We ran GGA-PBE on rhombohedral Hf₃TiC₄ (R-3m) and found that its length of lattice vector a is 3.247 angstrom and its c lattice constant is 31.68 angstrom.
We ran PW91 on an Ag(Mg) center in trigonal MgZn₃O₄ (P3m1) (1 of 4 replaced) and found that its theoretical max. energy gap near E_F is 0.949 eV and its theoretical occupied-unoccupied gap is 0.000 eV. When MgZn3O4 (alloy, P63mc) is measured, the band gap is 3.83 eV (film, optical absorption).